wurtzite CdTe in P63mc, (11-20) surface, 9.2 Å film by revPBE+D3(BJ) → E_vac − E_CBM 3.35 eV [measured: CdTe (cubic, F-43m): electron affinity 4.28 eV]
ScGe2SbTe5 in P3m1, Al substituting for Ge (site 1 of 2), 1 in 8 by HSE06 hybrid DFT (remark: doubtful) → total spin moment per cell 1 μB
MnCoAlSi in F-43m by DFT (PBE) → volume per atom 11.2 A^3/atom
sodium tantalate in R3c by HSE06@PBE → calculated E_g 4.57 eV [measured: NaTaO3 (perovskite, Pnma): band gap 4.0 eV (powder, solid-state synthesis at 850 °C)]
rhombohedral gallium fluoride, neutral Ga monovacancy, 32-atom cell, Ga-rich by DFT (PBE) → formation energy E_f 13.71 eV
boron arsenide in P-6m2, atomically thin sheet, 1 layer by MACE-MPA-0 (machine-learned potential) (remark: doubtful: it includes the strain energy of another functional's geometry) → E_f 0.43 eV/atom
Ta2TiVSi8 in Cm by r2SCAN meta-GGA → density of states N(E) averaged over approximately E_F ± 0.4 eV 0.425 states/eV per atom
B2 iron monoaluminide by DFT (PBEsol) → volume per atom 11.5 A^3/atom [measured: volume 12.32 Å³/atom (diffraction)]
wurtzite cadmium sulfide(10-10), 18.1 Å film by PBE0@PBE → calculated minimum direct band gap 2.878 eV [measured: bulk CdS (wurtzite, P63mc): band gap 2.5 eV]
Cu in Fm-3m, (311) surface, 17.0 Å film by DFT-LDA → E_surf 2.10 J m⁻² [measured: Cu (Fm-3m): mean surface energy 1.65 J/m²]
K4Na4O2I3Cl in Amm2 by DFT-LDA (remark: doubtful) → hole conductivity effective mass (directional harmonic mean) 1.398 m_e
arsenic telluride in C2/m, atomically thin sheet, 2 layers by PBE0@PBE → calculated minimum direct band gap 1.438 eV [measured: bulk As2Te3 (C2/m): band gap 1.0 eV (298 K)]
Ni2Pt4Ge3 in Amm2 by AM05 (remark: doubtful: it includes the strain energy of another functional's geometry) → E_f -0.31 eV/atom
Sb2Te3 in R-3m, neutral H interstitial, 35-atom cell, Sb-rich by PBE+D3(BJ) → formation energy E_f 1.06 eV
Sn4C3Ge in R3m, (11-20) surface, 9.4 Å film by r2SCAN meta-GGA (remark: doubtful) → density of states N(E) averaged over approximately E_F ± 0.2 eV 0.121 states/eV per atom
CoNi2Si6(10-10) in P-3m1, 6.5 Å film by DFT-LDA (remark: doubtful: it includes the strain energy of another functional's geometry) → E_surf 2.01 J m⁻²